DFT results

At the GGA-PBEsol level, Ge5Si (space group P31m) shows an arithmetic mean of the Voigt and Reuss shear moduli of 49.32 GPa, a modulus of elasticity (Hill average) of 120.5 GPa, an elastic stiffness constant C11 of 144.0 GPa, an elastic stiffness constant C12 of 40.56 GPa and an elastic stiffness constant C13 of 28.34 GPa.

According to HSE06 hybrid DFT, CaGaPdSr (space group Amm2) has an electronic density of states near the Fermi level (within about 0.2 eV) of 0.471 states/eV per atom and an average v_F of 5.970 10⁵ m/s.

According to GGA-PBEsol, the (100) surface of AlBCu2Se4 (space group I-4) (5.4 Å film) (remark: doubtful: the cells may differ in a second way, such as a distortion that only some of them made, so their differences needn't come from the stated change) has an E_vac − E_CBM of 4.81 eV.

According to HSE06 hybrid DFT, an I-on-Se substitution (ISe) (next to 2 Mg) in BaCa2MgSe4 (space group Cmcm) (12.5% I) has a theoretical largest gap near E_F of 2.416 eV, a theoretical occupied-unoccupied gap of 0.074 eV, a total magnetic moment per cell of 0.999 μB and a maximum spin magnetic moment on a single atom of 0.068 μB.

According to SevenNet-l3i5 (machine-learned potential), a Hg-on-Ga substitution (HgGa) in gallium(II) sulfide (space group R-3m) (1 in 14) (remark: doubtful: it includes the strain energy of another functional's geometry) has a substitutional energy of 1.66 eV.

According to BLYP, a Sn-on-Mg substitution (SnMg) in La4MgZn (space group P4/mmm) (1 in 4) has an electronic density of states near the Fermi level (within about 0.4 eV) of 1.338 states/eV per atom.

According to mBEEF, Cr substituting for Ge in A15 V3Ge (space group Pm-3n) (1 in 8) (remark: doubtful: it includes the strain energy of another functional's geometry) has a substitutional energy of 1.61 eV.

According to GGA-PBEsol, the (10-10) surface of Be2Ru (space group P63/mmc) (7.5 Å film) has a surface energy γ of 3.21 J/m^2.

At the r²SCAN+SOC level, a neutral vacancy on the Si sublattice (VSi) (site 9 of 15) in Si15Sn (space group P3m1) (64-atom cell) shows an electronic density of states near the Fermi level (within about 0.4 eV) of 0.087 states/eV per atom.

At the r2SCAN meta-GGA level, the (110) surface of CoMn2V (space group Fm-3m) (4.0 Å film) (remark: doubtful) shows a surface energy γ of 2.20 J/m^2.

According to DFT-LDA, the (101) surface of Al5NiRu4 (space group P4/mmm) (11.7 Å film) (remark: doubtful: it includes the strain energy of another functional's geometry) has a surface energy γ of 3.11 J/m^2.

At the r2SCAN meta-GGA level, the (11-20) surface of MoNbTi (space group P3m1) (8.9 Å film) shows an electronic density of states near the Fermi level (within about 0.2 eV) of 1.137 states/eV per atom.

According to r²SCAN+D3(BJ), a 2D slab of Ag2CdP2S6 (space group C2/c) (2 layers) has a m_e* of 0.21 m_0.

According to GGA-PBEsol, Ge3Pd4Pt2 (space group Amm2) has an E_form of -0.54 eV/atom.

According to r2SCAN meta-GGA, Cr2MoW3 (space group P4/mmm) has an electronic density of states near the Fermi level (within about 0.2 eV) of 0.495 states/eV per atom.

According to HSE06 hybrid DFT, a (100)-oriented film of AsCuGa2Te2 (about 10 Å thick (on the ordered crystal's own axes), with P for the outermost As) has an E_vac − E_CBM of 3.99 eV.

According to DFT-LDA, a (100)-oriented film of Co2Hf2Ir (about 10 Å thick (on the ordered crystal's own axes), with Ru for the outermost Co) has a workfunction of 3.75 eV.

At the MACE-MPA-0 (machine-learned potential) level, A15 V3Pt (space group Pm-3n) shows an E_form of -0.43 eV/atom.

At the GGA-PBEsol level, the (110) surface of HoCu2In (space group Fm-3m) (9.2 Å film) shows an average nearest-neighbor distance of 2.731 Å, a height difference between the highest and lowest nuclei in the film of 7.811 Å and a shortest nearest-neighbor distance of 2.701 Å.

According to r2SCAN meta-GGA, a neutral Zn vacancy in CaZnTeO5 (space group C2/c) (32-atom cell, from the pure elements) has a defect formation energy of 6.81 eV.

According to PBEsol+D3(BJ), the (010) surface of KOTl (space group C2/m) (7.2 Å film) (remark: doubtful: it includes the strain energy of another functional's geometry) has a surface energy γ of 0.56 J/m^2.

At the SevenNet-l3i5 (machine-learned potential) level, a neutral Mg vacancy (site 3 of 3) in Mg3PdCu (space group Cmcm) (30-atom cell, from the pure elements) shows a defect formation energy of 1.22 eV.

According to r2SCAN meta-GGA, Hf2Ni2Sn (space group P42/mnm) has a unit-cell edge length a of 7.016 Å, a c-axis lattice parameter of 6.748 Å, a density of 11.86 g/cm3, an average nearest-neighbor distance of 2.610 Å and a shortest nearest-neighbor distance of 2.512 Å. In experiments on Hf2Ni2Sn (P42/mnm), a = 7.031, c = 6.761 Å (X-ray diffraction).

At the GGA-PBEsol level, the (010) surface of CdPb3SeTe3 (space group Cm) (4.4 Å film) shows a theoretical E_g of 1.41 eV.

At the PET-OMat-S (machine-learned potential) level, Pt3SSe4Te (space group Cm) (remark: doubtful: it includes the strain energy of another functional's geometry) shows a formation energy referenced to the Cm phases of Pt3TeS5 and Pt3TeSe5 of 5.146 meV/atom.

According to MGGAC, the (100) surface of CsHgNaTe2 (space group I-4m2) (7.1 Å film) has an E_vac − E_VBM of 4.30 eV.

According to HSE06 hybrid DFT, a Lu-on-Y substitution (LuY) in CrMnSi2Y (space group I-4m2) (1 in 5) has a substitutional energy of 0.38 eV.

At the MACE-MPA-0 (machine-learned potential) level, the (11-20) surface of AuBiSn2 (space group R3m) (4.3 Å film) shows a surface energy γ of 0.30 J/m^2.

According to GGA-PBEsol, GeN2OTi4 (space group Amm2) has an electronic density of states near the Fermi level (within about 0.4 eV) of 0.495 states/eV per atom.

At the PET-OMat-S+D3(BJ) (machine-learned potential) level, the (11-20) surface of CdHg2MgTe4 (space group R3m) (9.2 Å film) shows a surface energy γ of 0.33 J/m^2.

According to r2SCAN meta-GGA, the (11-20) surface of InNTi2 (space group R3m) (4.6 Å film) has a surface energy γ of 1.85 J/m^2.

At the HSE06 hybrid DFT level, BTO (space group P21/m) shows a theoretical E_g of 5.31 eV. In experiments on BaTiO3 (tetragonal, P4mm), the band gap is 3.2 eV.